Calculated properties

DFT (PBE) run on NiS (space group P4/nmm), at 2 GPa finished: volume = 16.0 Å³ per atom [experiment: NiS (R3m) at ambient pressure: volume = 14.02 Å³/atom (diffraction)]